Computed values

Q: What does HSE06 give for antifluorite Mg2Si (+2% biaxial strain parallel to (110))?
A: The computed band-gap energy is 0.48 eV.
As measured, unstrained Mg2Si (cubic, Fm-3m) has a band gap of 0.77 eV.

Q: What does DSH give for HgMg2I6 [C2/m]?
A: The computed band-gap energy is 3.00 eV.

Q: What does r²SCAN give for IrV [Pm-3m]?
A: The computed band-gap energy is 0.00 eV.

Q: What does rMS-RPBEl give for NbAg3Se4 [P-43m]?
A: The computed band-gap energy is 1.53 eV.

Q: What does revPBE0 give for Ba4PI4Br [C2/m] (+1.6% biaxial strain parallel to (100))?
A: The computed band-gap energy is 3.24 eV.

Task: estimate the HSE06 result for Mg6CdO7 [R-3m].
Answer: computed band-gap energy 4.09 eV

Task: estimate the HSEsol result for Au2BaSiTe3Se [P1].
Answer: computed band-gap energy 1.09 eV

Task: estimate the N12 result for 2H-WSe2 [P63/mmc] (+3.6% shear strain between [11-20] and [1-100]).
Answer: computed band-gap energy 1.04 eV
As measured, unstrained WSe2 (2H, P63/mmc) has a band gap of 1.2 eV (bulk, indirect).

Q: What does OFR2 give for Co2WTa3 [Fmm2]?
A: The computed band-gap energy is 0.00 eV.

Task: estimate the mBJ result for AlZnScO4 [R3m] (-3.6% uniaxial deformation along [0001]).
Answer: computed band-gap energy 5.05 eV

Task: estimate the HSE06 result for ordered In0.5GaAl0.5NAs [Cm].
Answer: computed band-gap energy 0.00 eV

Q: What does r2SCAN+D3(BJ) give for rhombohedral Bi2Te3 (-3.6% axial strain along [1-100] at fixed cross-section)?
A: The computed band-gap energy is 0.61 eV.
When unstrained Bi2Te3 (rhombohedral tetradymite, R-3m) is measured, the band gap is 0.13 eV (earlier experiments).

Q: What does HSE06+D3(BJ) give for Hf2TiSe4S2 [C2/m]?
A: The computed band-gap energy is 0.84 eV.

Q: What does r²SCAN give for rhombohedral GeTe (-0.5% biaxial strain parallel to (0001))?
A: The computed band-gap energy is 0.55 eV.
In experiments on unstrained GeTe (R3m), the optical gap is 0.5 eV.

Q: What does r²SCAN give for GaRbBr6 [P1]?
A: The computed band-gap energy is 2.51 eV.

Q: What does PBEsol+DMFT give for CoBiS [Pmn21] (+1.5% biaxial strain in the (010) plane)?
A: The computed band-gap energy is 0.00 eV.